AlBSb2 [P-4m2] was studied in PET-OMat-S (machine-learned potential), where its V/N equals 24.1 Å³ per atom.

Within rVV10, ordered SnS0.25Se0.75 [Cc] (remark: doubtful: the k-mesh, or the interpolation on it, may be too coarse) is found to have a crystallographic density Dx of 5.562 g/cc, an average nearest-neighbour interatomic distance of 2.937 angstrom, an a of 8.505 angstrom, a length of lattice vector b of 24.45 angstrom, a lattice constant c of 6.027 angstrom and a lattice angle β of the conventional cell of 134.9 °.

WReS4 [R3m] was studied in LAK, where its DOS within ~0.2 eV of EF equals 0.627 states/eV per atom.

GeSi5N8 [I-4] (+1.5% biaxial strain in the (100) plane) was studied in PBEsol (remark: doubtful), where its hole effective mass mh* harmonically averaged over directions equals 1.337 m0.

Within PBE, GeSb4Si2 [P2_1/m] is found to have a crystallographic density Dx of 4.417 g/cc, an average nearest-neighbour interatomic distance of 2.666 angstrom, an a of 11.03 angstrom, a length of lattice vector b of 4.114 angstrom, a lattice constant c of 11.12 angstrom and a lattice angle β of the conventional cell of 113.3 °.

Within PBE, HfSnSi2O8 [I-4m2] is found to have an electron effective mass of 0.42 m0.

Within rev-vdW-DF2, AuI [P4_2/ncm] is found to have an elastic modulus C33 of 23.93 GPa, an elastic modulus C44 of 7.68 GPa and a Poisson's ratio (Voigt–Reuss–Hill average) of 0.310.

Ir2PdPtSi4 [Pm] (biaxially strained by -0.8% in the (001) plane) was studied in r2SCAN, where its DOS within ~0.2 eV of EF equals 0.157 states/eV per atom, its E_strain equals 2.125 meV atom⁻¹ and its average in-plane stress (tensile positive) equals -2.956 GPa.

Within PBEsol, MoPt4Si6Zr [Pm] is found to have an a of 5.503 angstrom, a length of lattice vector b of 3.550 angstrom, a lattice constant c of 9.352 angstrom, a crystallographic density Dx of 10.32 g/cc, an average nearest-neighbour interatomic distance of 2.455 angstrom and a lattice angle β of the conventional cell of 90.12 °.

Within MACE-MPA-0 (machine-learned potential), Cl6NaPb2Rb [P4/mmm] is found to have a V/N of 36.8 Å³ per atom.

MoNbSi6W [Imm2] was studied in PBE, where its enthalpy of formation equals -0.43 eV atom⁻¹.

Within LDA, O4TiV [P2_1/c] (biaxially strained by +1% in the (001) plane) is found to have a largest atomic spin magnetic moment of 0.803 μB, an E_strain of 2.211 meV atom⁻¹ and an average in-plane stress (tensile positive) of 4.026 GPa.

Zn3GaAlO6 [R3m] (+3% uniaxial strain along [0001]) was studied in PBEsol, where its hole effective mass mh* harmonically averaged over directions equals 1.081 m0, its E_strain equals 7.016 meV atom⁻¹ and its uniaxial normal stress (compression negative) equals 7.127 GPa.

Within LDA, Al6As5Sb [P3m1] (remark: without LO-TO splitting) is found to have a maximum zone-center phonon frequency (no LO-TO splitting) of 386 cm^-1.

CoNiPd [P-6m2] was studied in LDA (VWN), where its computed band-gap energy equals 0.00 eV.

ordered MgSe0.75S0.25 [Pm-3m] (shear strain of +3.6% between the [001] and [110] directions) was studied in GW (G0W0@PBE), where its computed band-gap energy equals 2.79 eV.

ordered In0.5Ga0.5N [P3m1] (shear strain of +1.2% between the [0001] and [1-100] directions) was studied in GFN1-xTB (tight binding), where its lowest q = 0 optical phonon frequency ν_opt (minus sign if imaginary) equals 78.67 cm^-1.

AlAsS4 [Cmmm] was studied in PBEsol, where its V/N equals 19.0 Å³ per atom.

Within PBE, CoNiSi4 [C2/m] (biaxially strained by +1.5% in the (001) plane) is found to have a DOS within ~0.4 eV of EF of 0.195 states/eV per atom.

Pb3C2Ge [C2221] was studied in PBEsol, where its DOS within ~0.4 eV of EF equals 0.133 states/eV per atom.

Within PBE, B1 GaN is found to have a V/N of 9.9 Å³ per atom. When GaN (P63mc) is measured, the volume is 11.52 Å³/atom (diffraction).

Within PBE, CHfNW [R3m] is found to have a DOS within ~0.2 eV of EF of 0.315 states/eV per atom and an average Fermi velocity of 6.369 10⁵ m/s.

Within PBEsol, Ce2O2Sb [I4/mmm] is found to have an enthalpy of formation of -2.68 eV atom⁻¹.

Within optB88-vdW, B5InN5P [P3m1] is found to have a DOS within ~0.4 eV of EF of 0.229 states/eV per atom.